Computed values

| Formula | Space group | Case | Functional | Result | experiment |
|---|---|---|---|---|---|
| Mo2 Si6 W1 | C222 | -1.6% uniaxial strain along [001] | r2SCAN | atomic volume 13.2 Å^3/atom | - |
| platinum | Fm-3m | - | GFN1-xTB (tight binding) | C11 198.9 GPa; C12 189.4 GPa; C44 -15.67 GPa | C11 346.7 GPa (fcc, 298 K), C12 254 GPa (fcc), C44 73.4 GPa (single crystal, 300 K, inelastic X-ray scattering) |
| TaAlAs | C2 | - | PET-OMat-S (machine-learned potential) | isotropic shear modulus μ (Hill approximation) 76.13 GPa; VRH Young's modulus 192.8 GPa | - |
| Ba1 Ca1 O6 Ti2 | Fm-3m | -2.4% biaxial strain in the (001) plane | rigid-ion Morse (force field) | strain energy 11.85 meV/atom; average in-plane stress (σxx + σyy)/2 (tensile > 0) -6.769 GPa | - |
| Y2Si2O7 | P21/m | -2% uniaxial strain along [100] | revPBE | calculated bandgap energy 5.51 eV | - |
| S5 Se1 Zn6 | P3m1 | - | GLLB-SC | hole effective mass (harmonic mean over directions) 0.463 mₑ | - |
| anti-CdCl2-type cesium oxide | R-3m | +1.2% biaxial strain in the (0001) plane | r2SCAN+D3(BJ) | calculated direct gap Eg,dir 2.119 eV | unstrained Cs2O (R-3m): smallest direct gap 2.2 eV (powder, 4.2 K, optical absorption) |
| MgSiF6 | P4/mmm | - | rev-vdW-DF2 | electron effective mass 0.74 mₑ | - |
| HfZr3Se8 | Amm2 | - | r2SCAN | hole effective mass (harmonic mean over directions) 0.314 mₑ | - |
| Bi4AsO4Br | C2/m | -2% biaxial strain in the (001) plane | SevenNet-l3i5 (machine-learned potential) | strain energy 4.579 meV/atom; average in-plane stress (σxx + σyy)/2 (tensile > 0) -1.846 GPa | - |
| N2 Nb1 Zr1 | P4/mmm | - | PBE | DOS within ~0.2 eV of EF 0.447 states/eV per atom | - |
| La2Cl3I3 | Amm2 | +1.5% uniaxial strain along [100], other dimensions held | optB88-vdW | strain energy 1.172 meV/atom; applied uniaxial stress (σ > 0 for tension) 0.739 GPa | - |